Computed values

PET-OMat-S (machine-learned potential) gives Ni5PdCu2 in #139 (remark: without LO-TO splitting) a highest optical phonon frequency at Γ of 299 cm-1.
PBEsol predicts that Ti4GeSiC2 in P-6m2 (remark: without LO-TO splitting) has a highest optical phonon frequency at Γ of 648 cm-1.
PBEsol gives Ga3In2As4Sb in Cm (remark: without LO-TO splitting) a highest optical phonon frequency at Γ of 251 cm-1.
r2SCAN+D3(BJ)-ATM predicts that Na2Li2SrP2 in R-3m (remark: without LO-TO splitting) has a highest optical phonon frequency at Γ of 392 cm-1.
MACE-MPA-0 (machine-learned potential) predicts that NbIr2Ga in #139 (remark: without LO-TO splitting) has a highest optical phonon frequency at Γ of 209 cm-1.
PET-MAD-S 1.6 (machine-learned potential) predicts that Pt2Ni2CuRu3 in #69 (under biaxial strain of +2% in the (001) plane) (remark: without LO-TO splitting) has a highest optical phonon frequency at Γ of 253 cm-1.
MACE-MPA-0 (machine-learned potential) predicts that NbIrTiAl in F-43m (remark: not the ground state; without LO-TO splitting) has a highest optical phonon frequency at Γ of 295 cm-1.
r²SCAN gives Ta2Si in #140 (under biaxial strain of -2.4% in the (110) plane) (remark: without LO-TO splitting) a highest optical phonon frequency at Γ of 482 cm-1.
MACE-MPA-0 (machine-learned potential) gives MgP2 in Pna21 (remark: without LO-TO splitting) a highest optical phonon frequency at Γ of 366 cm-1.
GFN1-xTB (tight binding) predicts that beta-Si3N4 (remark: without LO-TO splitting) has a highest optical phonon frequency at Γ of 849 cm-1. Measurements on it find a highest zone-centre phonon of 1045 cm⁻¹ (beta, ceramic, 300 K, micro-Raman).
r²SCAN gives In3N2P in #156 (+1% uniaxial strain parallel to [11-20]) (remark: without LO-TO splitting) a highest optical phonon frequency at Γ of 548 cm-1.
PBEsol gives NbWV2Si4 in #25 (remark: without LO-TO splitting) a highest optical phonon frequency at Γ of 443 cm-1.
PET-MAD-S 1.6+D3(BJ) (machine-learned potential) predicts that Ga4N3P in Pm (on the lattice of Al4N3P) (remark: without LO-TO splitting) has a highest optical phonon frequency at Γ of 706 cm-1.
HSE06 gives gamma′-Ni3Al in Pm-3m (-0.8% biaxial strain in the (001) plane) (remark: without LO-TO splitting) a highest optical phonon frequency at Γ of 340 cm-1.
r²SCAN gives Mg2CdO3 in #164 (remark: without LO-TO splitting) a highest optical phonon frequency at Γ of 603 cm-1.
r2SCAN+D3(BJ) gives Cu2TeBr6 in #148 (remark: without LO-TO splitting) a highest optical phonon frequency at Γ of 205 cm-1.
PBEsol gives Hg3ZnSeTe3 in #6 (remark: without LO-TO splitting) a highest optical phonon frequency at Γ of 180 cm-1.
PBEsol predicts that wolframite-type ScNbO4 in #13 (remark: without LO-TO splitting) has a highest optical phonon frequency at Γ of 808 cm-1.
r²SCAN gives Al3BN3Sb in #156 (remark: without LO-TO splitting) a highest optical phonon frequency at Γ of 881 cm-1.
HSE06 predicts that Cu3Sn4 in #12 (remark: without LO-TO splitting) has a highest optical phonon frequency at Γ of 182 cm-1.
HSE06 predicts that LiScNiSi in #216 (remark: without LO-TO splitting) has a highest optical phonon frequency at Γ of 460 cm-1.
HSE06+D3 predicts that TiAs2O6F2 in #147 (in the unit cell of TiP2O6F2) (remark: without LO-TO splitting) has a highest optical phonon frequency at Γ of 1014 cm-1.
PET-OMat-S (machine-learned potential) gives SrCaZnGa in #38 (remark: doubtful: it relaxed to a cell whose proportions differ from the given one's by over 8%; without LO-TO splitting) a highest optical phonon frequency at Γ of 165 cm-1.
PBEsol predicts that TeO2 in Fdd2 (at 15 GPa) (remark: without LO-TO splitting) has a highest optical phonon frequency at Γ of 703 cm-1. Experimentally, TeO2 (alpha-TeO2 tetragonal, P41212) at ambient pressure has a highest zone-centre phonon of 784 cm⁻¹ (single crystal, polarized Raman).